Crystal, Symmetry, Case, observed, Theory, Remark, Result
InGa4Al2As7, R3m, -, -, HSE06, -, theoretical widest gap near the Fermi level 1.026 eV; theoretical gap between filled and empty levels 1.026 eV
Cu2GeHgS3Se, Cm, "As dopant on a Se site (AsSe), 1 in 4", -, HSE06, -, theoretical widest gap near the Fermi level 0.782 eV; theoretical gap between filled and empty levels 0.000 eV
ordered Cd0.125Zn0.875S0.875Se0.125, Pm, -, -, HSE06, -, theoretical widest gap near the Fermi level 2.415 eV; theoretical gap between filled and empty levels 2.415 eV
ordered In0.25Ga0.75As0.5Sb0.5, Cmm2, "neutral In on the Ga site (InGa) (site 2 of 2), 32-atom cell", -, PBE0-1/3, -, theoretical widest gap near the Fermi level 1.410 eV; theoretical gap between filled and empty levels 1.410 eV
chalcopyrite CuInS2, I-42d, "Fe substituting for In, 1 in 8", "undoped CuInS2 (chalcopyrite, I-42d): band gap = 1.55 eV (single crystal, optical absorption)", LC-ωPBE, -, theoretical widest gap near the Fermi level 5.686 eV; theoretical gap between filled and empty levels 5.686 eV; net spin moment of the cell 5 μB; largest spin moment on one atom 3.937 μB
BiGaSe3, P-1, "neutral F interstitial, 30-atom cell", -, HSE06, -, theoretical widest gap near the Fermi level 1.125 eV; theoretical gap between filled and empty levels 0.000 eV
Ge2N4Zr, Cc, -, -, TPSSh, -, theoretical widest gap near the Fermi level 2.331 eV; theoretical gap between filled and empty levels 2.331 eV
BaCF, C2/m, "As dopant on a C site (AsC), 1 in 8", -, PBEsol, -, theoretical widest gap near the Fermi level 1.698 eV; theoretical gap between filled and empty levels 0.000 eV
As2Cs4Zn, R-3m, "neutral missing Zn atom (VZn), 28-atom cell", -, HSE06, -, theoretical widest gap near the Fermi level 0.698 eV; theoretical gap between filled and empty levels 0.660 eV
HfO8Sn3, P2, "neutral missing O atom (VO) (site 1 of 4), 24-atom cell", -, HSE06, -, theoretical widest gap near the Fermi level 2.786 eV; theoretical gap between filled and empty levels 2.786 eV
sodium hexafluorobismuthate, R-3, "neutral missing Na atom (VNa), 32-atom cell", -, DSH, "doubtful: the run may have ended in a false, metastable or unconverged electronic or spin state", theoretical widest gap near the Fermi level 6.367 eV; theoretical gap between filled and empty levels 0.000 eV; largest spin moment on one atom 0.173 μB
ZrV2O7, Pa-3, "Y substituting for Zr, 1 in 4", "undoped ZrV2O7 (Pa-3): optical gap = 2.05 eV (ceramic, 298 K, UV-vis absorption)", HSE06, -, theoretical widest gap near the Fermi level 3.955 eV; theoretical gap between filled and empty levels 0.000 eV; net spin moment of the cell 1 μB; largest spin moment on one atom 0.066 μB